* DyEu4Cd24 (#217): PBE+U volume 25 Å³ per atom
* ordered GaTe0.125Se0.875 (#156): PBE+D3(BJ) volume 25 Å³ per atom
* Ti6SeS5 (#187), +1.5% biaxial strain parallel to (0001): GGA-PBEsol volume 15 Å³ per atom
* AgZn5AlSn (R3m): PET-OMat-S (machine-learned potential) volume 18 Å³ per atom
* FeTaO4 (iron(III) tantalate) (#14), [100] axis strained uniaxially by +1.2%: PET-OMat-S (machine-learned potential) volume 12 Å³ per atom
* GaB3P4 (#215): revPBE+D3(BJ) volume 13 Å³ per atom
* ScPb2TaO6 (#25), -2% biaxial strain parallel to (001): GGA-PBEsol volume 13 Å³ per atom
* Ti3Co3GeSi2 (#189), at a pressure of 12 GPa: SevenNet-l3i5 (machine-learned potential) volume 12 Å³ per atom
* ordered Mg0.5Cd0.5Te (#160): r²SCAN volume 34 Å³ per atom
* antiperovskite La3InN (Pm-3m), -2% biaxial strain in the (001) plane: MACE-MPA-0 (machine-learned potential) volume 26 Å³ per atom [measured: unstrained La3InN (Pm-3m): volume = 26.96 Å³/atom (diffraction)]
* MgZnO2 (Cm): rigid-ion Morse (force field) volume 12 Å³ per atom
* Ba2YCu3O8 (#123): GGA-PBE volume 13 Å³ per atom
* V3Al2N (#213), +1% biaxial strain parallel to (001): MACE-MPA-0 (machine-learned potential) volume 12 Å³ per atom
* TaCoAl10 (#148): PET-OMat-S (machine-learned potential) volume 15 Å³ per atom
* Hg2PF (#160), at a pressure of 6 GPa: GGA-PBEsol volume 17 Å³ per atom
* CoPtNi (P3m1), +0.75% uniaxial strain along [11-20]: GGA-PBEsol volume 12 Å³ per atom